Calculated properties

crystal & space group & case & theory & remark & result & measured \\
\hline
Mo2Se2TeS & - & sheet, +0.75% biaxial strain in its plane & CHGNet 0.3.0 (machine-learned potential) & - & E(ε) − E(0) 0.663 meV per atom; mean in-plane 2D stress (positive = tensile) 0.387 N/m & - \\
alpha-iron(III) fluoride & - & - & r2SCAN meta-GGA & not the ground state & total magnetic moment per atom 1.25 μB/atom & - \\
cubic barium zirconate & - & - & GW (G₀W₀@PBE) & - & calculated electronic band gap 4.66 eV & band gap = 4.97 eV (powder, 295 K, diffuse reflectance) \\
NaSbS$_3$ & R3c & - & SevenNet-0+D3(BJ) (machine-learned potential) & - & average volume per atom 22.6 Å3/atom & - \\
Re$_3$MoO$_{12}$ & Im-3m & - & MACE-MPA-0 (machine-learned potential) & - & bulk elastic modulus 209 GPa & - \\
K2NiO2 & I4/mmm & - & DFT (PBEsol) & - & average volume per atom 19.4 Å3/atom & volume = 20.06 Å³/atom (diffraction) \\
AuGaSe$_2$ & P3m1 & - & MACE-MPA-0 (machine-learned potential) & - & formation energy per atom -0.26 eV/atom & - \\
chromium disilicide (CrSi$_2$) & P6$_4$22 & at 1.5 GPa & PET-OMat-S+D3(BJ) (machine-learned potential) & without LO-TO splitting & highest-frequency Γ mode without LO–TO splitting 494 cm-1 & CrSi2 (P6222): highest zone-centre phonon = 456 cm⁻¹ (the highest Raman-active mode, at 295 K, by Raman spectroscopy, on a single crystal) \\
titanium aluminide (TiAl) & P-6m2 & +1% biaxial strain in the (0001) plane & DFT-LDA & - & density of states within about 0.2 eV of the Fermi energy 1.258 states/eV per atom; average band velocity magnitude at E$_F$ 2.943 10⁵ m/s; E(ε) − E(0) 2.476 meV per atom; mean in-plane stress σ$_∥$ (positive = tensile) 1.992 GPa & - \\
osmium (Os) & P6$_3$/mmc & at 7.5 GPa & LAK & - & average volume per atom 14.0 Å3/atom & Os (P63/mmc) at ambient pressure: volume = 13.98 Å³/atom (diffraction) \\
ScTaMo$_2$ & P2/m & -2% biaxial strain in the (001) plane & PET-OMAD-S (machine-learned potential) & - & E(ε) − E(0) 9.958 meV per atom; mean in-plane stress σ$_∥$ (positive = tensile) -4.955 GPa & - \\
BaLaTi$_2$O$_6$ & Fm-3m & - & r2SCAN meta-GGA & - & average volume per atom 12.4 Å3/atom & - \\
chalcopyrite copper gallium diselenide & I-42d & +0.5% biaxial strain in the (001) plane & MACE-MPA-0+D3(BJ) (machine-learned potential) & - & frequency of the lowest Γ-point optical mode (negative values denote imaginary frequencies) 61.01 cm-1 & - \\
ZrPtSi & F-43m & -1.5% biaxial strain in the (001) plane, other dimensions held & PET-MAD-S 1.6+D3(BJ) (machine-learned potential) & - & E(ε) − E(0) 10.11 meV per atom; mean in-plane stress σ$_∥$ (positive = tensile) -6.046 GPa & - \\
Cu$_2$MnSnTe$_4$ & I-42m & at 4 GPa & DFT (PBE) & - & total magnetic moment per atom 0.54 μB/atom & - \\
MgRuSn$_4$ & I4/mcm & +1.2% biaxial strain in the (001) plane & r2SCAN meta-GGA & doubtful & density of states within about 0.4 eV of the Fermi energy 0.236 states/eV per atom & - \\